r2SCAN+D4 run on TaTe₃ (tantalum telluride) [Cmcm, no. 63] finished: exfoliation energy = 23.43 meV/Å²
r2SCAN, against HSE06's band edges run on Sr2Sc2O5 [C2/m], Cu on Sc's site finished: defect's donor level, below the conduction-band bottom = 4.59 eV, defect's acceptor level, above the valence-band top = 1.67 eV, defect's deepest level, from the nearer band edge = 1.78 eV
r²SCAN run on alpha-Bi₂Pd, (40-1) surface finished: work function = 4.02 eV
HSE06 run on Cd₂SeO₅ [C2/c, no. 15] finished: computed least direct gap = 1.79 eV, computed band gap with spin-orbit coupling = 1.79 eV
HSE06 run on SnZnCu₂Te₃Se [Cm, no. 8] finished: computed band gap = 0.38 eV
r²SCAN run on beta-Rh₂As, (100) surface finished: surface energy = 1.52 J/m²
the study of a defect (r2SCAN, against HSE06's band edges) run on Fe₃Al₂Si₃ (iron aluminum silicide) [P-1, no. 2], Au interstitial defect finished: defect's formation energy in mid-gap, under the growth that favours it = 4.42 eV, interstitial's formation energy in mid-gap, from its element = 3.50 eV
r²SCAN run on ScAl2CON [R-3m], (0001) surface (remark: may be polar) finished: surface energy = 2.35 J/m²
r²SCAN run on NbRu₃ intermetallic [P6₃/mmc, no. 194] finished: density = 11.32 g/cm³, cohesive energy = 6.47 eV/atom, states at Fermi level = 1.391 per eV per atom
r²SCAN run on Sr₃FeN₃ (strontium iron nitride) [P6₃/m, no. 176] finished: net magnetic moment = 0.00 μB per atom
r²SCAN run on BaMg₅Cu₂ intermetallic [Immm, no. 71], (121) surface finished: work function = 3.28 eV
r²SCAN run on Zr₄InC₂ (zirconium indium carbide) [Cmcm, no. 63] finished: formation energy = -0.71 eV per atom
r²SCAN run on Be₃ZnSi₄N₈ [P1, no. 1], spin-paired calculation finished: computed least direct gap = 5.67 eV
r²SCAN run on Mn₃FeAl₄ intermetallic [I4/mmm, no. 139] finished: volume = 13.6 Å³ per atom
r²SCAN run on GdTaRu₂ intermetallic [Fm-3m, no. 225] finished: volume = 17.5 Å³ per atom
r²SCAN run on GdCd₃ intermetallic [P6₃/mmc, no. 194] finished: shear modulus = 18 GPa, Young's modulus = 48 GPa
r2SCAN+rVV10 run on NbF4 [I4/mmm], (001) surface finished: surface energy = 0.23 J/m²
r2SCAN+rVV10 run on Au₃Pb₂ intermetallic [P-3m1, no. 164] finished: volume = 23.7 Å³ per atom
r²SCAN run on Cu₆ZnAl₆ intermetallic [Immm, no. 71] finished: formation energy = -0.13 eV per atom
r2SCAN+rVV10 run on PaScRu2 [Fm-3m] finished: formation energy = -0.52 eV per atom
r²SCAN run on Sc₂V₃O₈ (scandium vanadium oxide) [C2/m, no. 12], (110) surface finished: surface energy = 1.28 J/m²
r2SCAN+rVV10 run on HgCd2Te3 [P3m1] finished: formation energy = -0.40 eV per atom
r2SCAN+U run on zircon-type CrGdO₄ finished: volume = 13.6 Å³ per atom [experiment: volume = 13.66 Å³/atom (diffraction)]
r2SCAN+D4 run on monoclinic NbTe₂, (20-1) surface finished: surface energy = 0.19 J/m²
r²SCAN run on HfMnGe (hafnium manganese germanide) [P-62m, no. 189] finished: mean energy of a set of vacancies = 2.13 eV
r²SCAN run on Ta₁₁NiSi₂₄ (tantalum nickel silicide) [C2, no. 5], (010) surface, spin-paired calculation finished: surface energy = 2.15 J/m²
r2SCAN+rVV10 run on α-WO₃ [P4/nmm, no. 129], (001) surface finished: semilocal electron affinity = 6.95 eV, semilocal ionisation energy = 7.88 eV [experiment: WO3 (P21/c): electron affinity = 6.4 eV]
r2SCAN+rVV10 run on Rh₂MoO₆ (rhodium molybdenum oxide) [P4₂/mnm, no. 136] finished: volume = 10.6 Å³ per atom [experiment: volume = 10.68 Å³/atom (diffraction)]
the study of doping limits (r2SCAN, against HSE06's band edges) run on Zn2SiO4 [Pbca] finished: n-type doping limit below the conduction-band bottom = -0.31 eV, p-type doping limit above the valence-band top = 1.19 eV
r2SCAN+rVV10 run on Sc₄GeN₃ [P6₃/mmc, no. 194] finished: density = 4.62 g/cm³, energy above competing phases = 31 meV/atom, cohesive energy = 6.30 eV/atom, states at Fermi level = 0.14 per eV per atom
r²SCAN run on β-NbON finished: electronic permittivity by r2SCAN = 9.40
r²SCAN run on MoSi2-type Al₂Fe finished: net magnetic moment = 0.00 μB per atom